With TPSS, we obtain for a neutral Sb vacancy (site 2 of 6) in In3Ga4AsSb6 (space group P1) (28-atom cell) a calculated occupied-unoccupied gap of 0.000 eV.
Calculations on HfTiNi2Ge4 (space group P4mm) with optB88-vdW yield a near-Fermi-level density of states (DOS, window half-width ≈ 0.4 eV) of 0.666 states/eV per atom.
With PET-OMat-S (machine-learned potential), we obtain for the (11-20) face of barium titanium selenide (BaTiSe3) (space group P3m1) (9.0 Å film) a surface energy γ of -0.15 J m-2.
With r²SCAN, we obtain for Ga-site Cr in MAX-phase Mo2GaC (1 in 8) a length of lattice vector a of 3.039 Å, a unit-cell parameter c of 13.26 Å, a doped-site bond distance d_avg, averaged over the 12 nearest neighbours of 2.929 Å and a relative change in volume per atom of -0.108 %.
With PET-OMat-S (machine-learned potential), we obtain for the (0 0 1) face of Ti-Ta-Nb compound Ti2TaNb8 (space group C2/m) (12.3 Å film) a surface energy γ of 2.05 J m-2.
With PBEsol, we obtain for a (110) film of MnAu8Cu2 (about 8 Å thick (on the ordered crystal's own axes), with Hg for the outermost Au) a vacuum work function of 4.69 eV.
With MS1, we obtain for C-type Lu2Si2O7 a calculated maximum bandgap in the neighbourhood of the Fermi energy of 5.279 eV and a calculated occupied-unoccupied gap of 5.279 eV. When it is measured, the optical gap is 7.15 eV (10 K, exciton peak in synchrotron VUV luminescence excitation).
With r²SCAN, we obtain for neutral Zn on the Te site in Zn4Se3Te (space group I-42m) (32-atom cell) (remark: doubtful: the moment doesn't fit the electron count, so bands are partly filled on this k-mesh) a cell spin magnetic moment of 1.778 μ_B and a largest local magnetic moment (spin contribution) of 0.197 μ_B.